Simulation summary

Rb2LuHfO3N (space group Pnma) | HSE06 | calculated electronic band gap: 3.70 eV
YInO3 (space group P63cm) | r2SCAN | K_0: 158 GPa
Hf2GaB2Bi (space group Imm2) | PBEsol | K_0: 119 GPa
Mg2Si2As3P (space group C2) | r2SCANh | calculated E_g^dir: 1.96 eV | calculated density: 3.31 g cm⁻³ | signed distance to the hull of all other phases (positive above): 2 meV/atom
nickel aluminum germanide Ni3Al2Ge2 (space group R-3m) | PBEsol | K_0: 141 GPa
Ti8C7 (space group Fm-3m) | r2SCAN | total magnetic moment per atom: 0.00 μB/atom
Li7AgCo8C32O32 (space group R3m) | r2SCAN | enthalpy of formation: -0.81 eV per atom
BiGaHf2Ti4O16 (space group P2/c) | r2SCAN+rVV10 | enthalpy of formation: -3.00 eV per atom
Ba2H3(BH4) (space group P3m1) | r2SCAN+rVV10 | K_0: 34 GPa
OsC2O2I2 (space group P-1) | HSE06 | calculated E_g^dir: 3.43 eV | calculated band-gap energy (incl. SOC): 3.14 eV
Ag14Hg7RuSi6O28 (space group C2) | r2SCAN (remark: the magnetic order is undecided) | largest site-resolved magnetic moment: 0.41 Bohr magnetons | magnetisation μ_0M: 0.01 T | abs(P(E_F)): 2 % | min(E_non-FM) − E_FM: 0.0 meV per magnetic atom
intermetallic Zr5CuCd4 (space group P4/n) | r2SCAN | calculated density: 7.66 g cm⁻³ | signed distance to the hull of all other phases (positive above): 62 meV/atom | atomisation energy per atom: 3.76 eV per atom | DOS at the Fermi level: 0.69 per eV per atom
potassium hafnium nitride KHf2N3 (space group P-3m1) | HSE06 | calculated E_g^dir: 3.54 eV | calculated band-gap energy (incl. SOC): 2.69 eV
CsNi2GeO3(AsO4) (space group R-3) | r2SCAN+U+rVV10 | total magnetic moment per atom: 0.00 μB/atom
orthorhombic PdSe2 | r2SCAN+rVV10 | mean atomic volume: 21.9 Å³ per atom [measured: volume 21.20 Å³/atom (diffraction)]
LiMn2Si2Te6 (space group P312) | r2SCAN | calculated density: 5.21 g cm⁻³ | signed distance to the hull of all other phases (positive above): 55 meV/atom | atomisation energy per atom: 3.21 eV per atom | DOS at the Fermi level: 0.24 per eV per atom